{"compound": "RuPd4AlI2", "system": "sheet, +3% biaxial strain in its plane", "method": "rSCAN", "calculated band gap [eV]": 0.00}
{"compound": "zinc-blende InP", "space_group": "F-43m", "method": "SevenNet-l3i5 (machine-learned potential)", "Vickers hardness (empirical estimate) [GPa]": 5.686, "longitudinal speed of sound in a polycrystal [km/s]": 5.002, "transverse speed of sound in a polycrystal [km/s]": 2.865, "elastic Debye temperature [K]": 318.3, "experiment": "microindentation hardness 4.1 GPa, longitudinal speed of sound 5.13 km/s (zincblende, 300 K), transverse speed of sound 3.1 km/s, Debye temperature 425 K (quoted as acoustic-phonon Debye temperature, approximate)"}
{"compound": "Fe₄Ru", "space_group": "Fmmm", "method": "vdW-DF-cx", "net magnetic moment [μB/atom]": 1.96}
{"compound": "NbPt₃SSe₇", "space_group": "P3m1", "method": "DFT (LDA)", "density of states within about 0.4 eV of the Fermi level [states/eV per atom]": 0.359}
{"compound": "beta-Si3N4", "space_group": "P63/m", "system": "+2.4% uniaxial strain along [1-100]", "method": "HSE06@PBE", "calculated smallest direct gap [eV]": 6.074, "experiment": "unstrained Si3N4 (γ, spinel, Fd-3m): band gap 5.05 eV"}
{"compound": "Al₂Co₂Cu", "space_group": "I4/mmm", "method": "DFT-r2SCAN", "remark": "doubtful: it includes the strain energy of another functional's geometry", "formation energy [eV/atom]": -0.27}
{"compound": "CoTa₂", "space_group": "Fm-3m", "method": "DFT-PBEsol", "volume [Å³/atom]": 16.9, "experiment": "CoTa2 (I4/mcm): volume 15.49 Å³/atom (diffraction)"}
{"compound": "gamma-GeTe", "space_group": "Pnma", "system": "+2.25% shear strain between [001] and [010]", "method": "DFT (LDA)", "calculated smallest direct gap [eV]": 0.500}
{"compound": "Sb2Te3", "system": "sheet", "method": "r2SCAN+D3(BJ)", "remark": "doubtful", "hole mass (harmonic mean over directions) [m_e]": 0.425}
{"compound": "CdI2-type HfSe₂", "method": "DFT (LDA)", "elastic constant C44 [GPa]": 21.15}
{"compound": "ordered AlTe₀.₂₅Se₀.₅S₀.₂₅", "space_group": "P3m1", "method": "PET-MAD-S 1.6+D3(BJ) (machine-learned potential)", "volume [Å³/atom]": 25.4}
{"compound": "theta-TaN", "space_group": "P-6m2", "system": "-3% biaxial strain in the (0001) plane", "method": "DFT-PBEsol", "density of states within about 0.2 eV of the Fermi level [states/eV per atom]": 0.031, "energy relative to the unstrained cell [meV/atom]": 53.56, "mean in-plane stress, positive in tension [GPa]": -28.05}
{"compound": "CdO₃Zn₂", "space_group": "Cm", "system": "uniaxially strained by -1.5% along [100]", "method": "HSE06@PBE", "calculated smallest direct gap [eV]": 1.792}
{"compound": "4Hc-Se₂Ta", "method": "PET-MAD-S 1.6 (machine-learned potential)", "remark": "doubtful: it includes the strain energy of another functional's geometry", "energy relative to the R3m structure [meV/atom]": -1.34}
{"compound": "3R-CuInO₂", "method": "AM05", "elastic constant C11 [GPa]": 167.5, "elastic constant C12 [GPa]": 72.98, "elastic constant C13 [GPa]": 102.9, "elastic constant C33 [GPa]": 320.6}
{"compound": "GeMoSi", "space_group": "I4mm", "system": "under biaxial strain of +0.8% in the (001) plane", "method": "PET-OMat-S (machine-learned potential)", "volume [Å³/atom]": 14.6}